How well do first-principles methods describe Ruddlesden–Popper Sr3Ir2O7 (Ccce)?

Band gap. Calculations give 0.00 eV with DFT (PBE), 0.00 eV with DFT (PBEsol) and 0.00 eV with DFT (r2SCAN). In the lab it is 0.13 eV (tetragonal Ruddlesden-Popper n=2, quoted earlier experiment).